Simulation summary

| Formula | Space group | System | expt. | Theory | Remark | Result |
|---|---|---|---|---|---|---|
| BaMgAsCl | P4/nmm | - | - | DFT (PBEsol) | - | energy of formation -1.5 eV/atom |
| β-Si3N4 | P63/m | at 6 GPa | Si3N4 (beta, P63/m) at ambient pressure: highest zone-centre phonon = 1045 cm⁻¹ (ceramic, 300 K, micro-Raman) | r2SCAN meta-GGA | without LO-TO splitting | top optical phonon 1096 cm-1 |
| rhombohedral SrCO3 | No. 160 | (11-20) biaxial strain, ε∥ = -2.25%, ε⊥ = 0 | - | MS0 | - | calculated band gap 5.2 eV |
| monoclinic Ba3Mg2As4 | No. 12 | at 1.5 GPa | - | SOGGA | - | lowest optical phonon at the zone centre (negative if imaginary) 59.85 cm⁻¹ |
| LiLu2NbO6 | R3 | - | - | SevenNet-0+D3(BJ) (machine-learned potential) | - | lowest optical phonon at the zone centre (negative if imaginary) 102.3 cm⁻¹ |
| orthorhombic VH | No. 66 | in the unit cell of TaH | - | DFT (PBEsol) | - | density of states within about 0.2 eV of the Fermi level 0.498 states/eV per atom; mean Fermi velocity 3.113 10⁵ m/s; Drude plasma energy (mean over directions) 3.923 eV; resistivity times mean free path, ρλ (mean over directions) 12.36 10⁻¹⁶ Ω m² |
| InGaAl4P2As4 | Cm | +3% biaxial strain in the (100) plane, other dimensions held | - | HSE06 hybrid DFT | - | calculated band gap 1.9 eV |
| cubic V3Ru | No. 225 | - | - | M11-L | - | density of states within about 0.2 eV of the Fermi level 0.615 states/eV per atom; mean Fermi velocity 4.182 10⁵ m/s |
| tetragonal Ba5In | No. 123 | biaxial ε∥ = -2.4%, (100) plane | - | HSE12 | - | calculated band gap 0.0 eV |
| monoclinic Ca2LaBiO6 | No. 12 | - | - | HISS | - | calculated band gap 3.8 eV |
| tetragonal NbRe4 | No. 139 | - | - | DFT (PBEsol) | - | density of states within about 0.2 eV of the Fermi level 0.888 states/eV per atom; shear modulus (Hill average) 132.4 GPa; Young's modulus (Hill average) 351.4 GPa; elastic constant C11 461.2 GPa; elastic constant C12 277.1 GPa; elastic constant C13 275.4 GPa |
| rhombohedral SnZn3SeTe3 | No. 160 | - | - | r2SCAN meta-GGA | doubtful: it includes the strain energy of another functional's geometry | energy of formation -0.3 eV/atom |
| orthorhombic Nb2RuCu | No. 65 | - | - | DFT (PBEsol) | - | density of states within about 0.2 eV of the Fermi level 0.849 states/eV per atom; mean Fermi velocity 4.540 10⁵ m/s; shear modulus (Hill average) 62.19 GPa; Young's modulus (Hill average) 170.3 GPa; Drude plasma energy (mean over directions) 6.145 eV; resistivity times mean free path, ρλ (mean over directions) 7.154 10⁻¹⁶ Ω m² |
| monoclinic In5Al3N8 | No. 8 | - | - | HISS | - | calculated band gap 2.4 eV |
| cubic MgScCu2 | No. 225 | biaxial ε∥ = -2%, (111) plane | - | r2SCAN meta-GGA | - | density of states within about 0.2 eV of the Fermi level 0.617 states/eV per atom; mean Fermi velocity 5.345 10⁵ m/s; energy relative to the unstrained cell 7.743 meV/atom; mean in-plane stress, positive in tension -3.920 GPa |
| arsenopyrite-type FeAsTe | - | - | - | MS0 | - | energy of formation -0.3 eV/atom |
| orthorhombic Ca2Pt2CoNiP4 | No. 21 | - | - | r2SCAN+rVV10 | - | density of states within about 0.2 eV of the Fermi level 0.395 states/eV per atom; spin polarisation near the Fermi level -13.39 %; largest spin moment on one atom 1.484 μB |
| IrRhAgGa | F-43m | - | - | MS2 | doubtful: it includes the strain energy of another functional's geometry | energy of formation 0.0 eV/atom |
| tetragonal YInSc2Te2 | No. 99 | - | - | r2SCAN meta-GGA | - | volume 26 Å³/atom |
| rhombohedral Cs2TeN2 | No. 166 | - | - | SCAN | - | mean electron mass 1.20 m_e |
| Cu2OSe | I-42d | - | - | HSE06 hybrid DFT | - | volume 15 Å³/atom |
| monoclinic Rb4AuHCl2 | No. 10 | - | - | DFT (PBEsol) | - | bulk modulus 14 GPa |
| tetragonal RuNiCuAl2 | No. 107 | - | - | r2SCAN meta-GGA | - | lattice constant a 2.960 Å; lattice constant c 14.15 Å; density 7.428 g/cm³; mean distance to the nearest neighbour 2.512 Å; shortest distance from Ni to its first shell of neighbours 2.496 Å; longest distance from Ni to its first shell of neighbours 2.960 Å |
| SrNiTeO6 | P312 | - | - | DFT (PBEsol) | - | calculated smallest direct gap 1.153 eV |